Calculations on rubidium gold telluride (RbAuTe<sub>2</sub>) (space group P6<sub>3</sub>/mmc) with MACE-MPA-0 (machine-learned potential) (remark: without LO-TO splitting) yield a maximum zone-center phonon frequency (no LO-TO splitting) of 128 cm⁻¹.

Calculations on α-PbO (space group P4/nmm) with r2SCAN+rVV10 (remark: without LO-TO splitting) yield a maximum zone-center phonon frequency (no LO-TO splitting) of 441 cm⁻¹.

With DFT (PBEsol), we obtain for Ag2CO3 (space group P21/m) (+4.5% biaxial strain in the (100) plane, other dimensions held) (remark: without LO-TO splitting) a maximum zone-center phonon frequency (no LO-TO splitting) of 1455 cm⁻¹.

With DFT (PBE), we obtain for zinc-blende InSb (space group F-43m) (P = 2 GPa) (remark: without LO-TO splitting) a maximum zone-center phonon frequency (no LO-TO splitting) of 175 cm⁻¹. Experimentally, InSb (zinc blende, F-43m) at ambient pressure has a highest zone-centre phonon of 180 cm⁻¹ (Raman spectroscopy).

With PET-MAD-S 1.6 (machine-learned potential), we obtain for WC-type NbN (space group P-6m2) (+1% (0001) biaxial strain) (remark: without LO-TO splitting) a maximum zone-center phonon frequency (no LO-TO splitting) of 505 cm⁻¹.

Calculations on Ge4S2SeTe (space group Pmmm) with SevenNet-0 (machine-learned potential) (remark: without LO-TO splitting) yield a maximum zone-center phonon frequency (no LO-TO splitting) of 180 cm⁻¹.

Calculations on Ta<sub>2</sub>Nb<sub>2</sub>CN<sub>3</sub> (space group P3m1) with PET-OMat-S (machine-learned potential) (remark: without LO-TO splitting) yield a maximum zone-center phonon frequency (no LO-TO splitting) of 703 cm⁻¹.

Calculations on RbYOSe (space group Pmm2) with DFT (PBEsol) (remark: without LO-TO splitting) yield a maximum zone-center phonon frequency (no LO-TO splitting) of 415 cm⁻¹.

With DFT (PBEsol), we obtain for tetragonal BaTiO<sub>3</sub> (space group P4mm) (remark: without LO-TO splitting) a maximum zone-center phonon frequency (no LO-TO splitting) of 523 cm⁻¹. In experiments on it, the highest zone-centre phonon is 515 cm⁻¹ (single crystal, Raman).

With MACE-MPA-0 (machine-learned potential), we obtain for In2PSb (space group P3m1) (remark: without LO-TO splitting) a maximum zone-center phonon frequency (no LO-TO splitting) of 283 cm⁻¹.

Calculations on copper gallium aluminum oxide (Cu<sub>2</sub>GaAlO<sub>4</sub>) (space group P-3m1) (+3% (0001) biaxial strain) with MACE-MPA-0 (machine-learned potential) (remark: without LO-TO splitting) yield a maximum zone-center phonon frequency (no LO-TO splitting) of 710 cm⁻¹.

Calculations on 6H-ZnS with PBEsol+D3 (remark: without LO-TO splitting) yield a maximum zone-center phonon frequency (no LO-TO splitting) of 364 cm⁻¹. When ZnS (F-43m) is measured, the highest zone-centre phonon is 277 cm⁻¹ (Raman scattering at room temperature).

With DFT (PBEsol), we obtain for magnesium zinc oxide (MgZnO<sub>2</sub>) (space group Cm) (P = 3 GPa) (remark: without LO-TO splitting) a maximum zone-center phonon frequency (no LO-TO splitting) of 563 cm⁻¹.

Calculations on Ti<sub>2</sub>SiGe (space group P2/m) (+1.5% (001) biaxial strain) with DFT (PBEsol) (remark: without LO-TO splitting) yield a maximum zone-center phonon frequency (no LO-TO splitting) of 338 cm⁻¹.

With Stillinger-Weber (force field), we obtain for CdZn4S5 (space group R3m) (remark: without LO-TO splitting) a maximum zone-center phonon frequency (no LO-TO splitting) of 463 cm⁻¹.

With PET-MAD-S 1.6 (machine-learned potential), we obtain for ZnSiN<sub>2</sub> (space group R3m) (-0.8% (0001) biaxial strain) (remark: without LO-TO splitting) a maximum zone-center phonon frequency (no LO-TO splitting) of 1021 cm⁻¹.